Ru2CoAg (11-20) in P3m1, #156, 5.4 Å thick | r²SCAN | DOS within ~0.2 eV of EF: 0.914 states/eV per atom | spin polarization P close to the Fermi level: -0.98 % | maximum local spin moment: 2.115 μ_B
Pd6CuZn2 in Fmmm, #69 | PET-OMAD-S (machine-learned potential) | atomic volume: 14 Å³/atom
Co2Cu3Al2 in R3m, #160 | GGA-PBEsol (remark: without LO-TO splitting) | highest phonon wavenumber at q = 0 (without LO–TO splitting): 337 cm-1
Fe7Co2 in P-3m1, #164 | r2SCAN+rVV10 | atomic volume: 11 Å³/atom
Sc3Zr5N8 in R-3m, #166 | r2SCAN+SOC | DOS within ~0.4 eV of EF: 0.266 states/eV per atom
LaZnSi in I41md, #109, neutral H interstitial, 30 atoms per supercell | HISS | DOS within ~0.4 eV of EF: 0.415 states/eV per atom
melilite-type Sr2MnGe2OS6 | DSH (remark: not the ground state) | calculated largest eigenvalue gap in the neighborhood of the Fermi level: 4.200 eV | calculated ε(lowest unoccupied) − ε(highest occupied): 4.200 eV | maximum local spin moment: 4.573 μ_B; vs experiment: band gap = 3.51 eV (optical)
Ga2Al3As5 in Cm, #8 | PET-OMAD-S (machine-learned potential) | softest optical mode frequency at q = 0 (negative if unstable): 66.00 cm-1